Simulation summary

## Zn4AsPN6 [Cm, monoclinic]
PBEsol results
volume: 11 Å³ per atom

## In2PBi [I-42d], on the lattice of In2AsBi
PET-OMAD-S (machine-learned potential) results
lowest optical phonon at the zone centre (negative if imaginary): 35.63 cm⁻¹

## SrPb2S3 [P-3m1, trigonal]
PBEsol results
hole mass (harmonic mean over directions): 0.270 m_e
shear modulus (Hill average): 32.06 GPa
Young's modulus (Hill average): 81.23 GPa
elastic constant C11: 97.77 GPa
elastic constant C12: 30.83 GPa

## BaTiN2 [P4/nmm], on the lattice of BaHfN2
r2SCAN results
mean distance to the nearest neighbour: 2.179 Å
mean distance from the Ti site to its 5 nearest neighbours: 2.094 Å

## KRb3Tl2I6 [C2, monoclinic]
r2SCAN results
remark: doubtful
mean electron effective mass: 0.47 electron masses

## RbAcTe2 [P63/mmc, hexagonal]
r2SCAN+D4 results
calculated smallest direct gap: 2.595 eV

## aluminum fluoride (AlF3) [Pm-3m, cubic]
PBEsol results
mean electronic relative permittivity: 1.927
long-wavelength refractive index (mean over directions): 1.388
birefringence (extraordinary less ordinary index): 0.000
measured: AlF3 (R-3c): refractive index = 1.38 (average index)

## cadmium hafnate (CdHfO3) [Cmcm, orthorhombic], with the lattice vectors of CaHfO3
PBEsol results
remark: without LO-TO splitting
highest zone-center phonon frequency: 679 cm⁻¹

## lead dioxide (PbO2) [Pnma, orthorhombic]
r2SCAN+rVV10 results
volume: 13 Å³ per atom
measured: PbO2 (P42/mnm): volume = 13.87 Å³/atom (diffraction)

## BaSrAl2Ga2O8 [P-3, trigonal]
PBEsol results
volume: 14 Å³ per atom

## MgSnHg2S4 [I-42m, tetragonal]
r2SCAN results
formation energy: -0.5 eV per atom

## ErMnIr4 [F-43m, cubic]
HSE06 results
remark: not the ground state
density of states within about 0.2 eV of the Fermi level: 0.670 states/eV per atom
spin polarisation near the Fermi level: -7.69 %
largest spin moment on one atom: 4.543 μB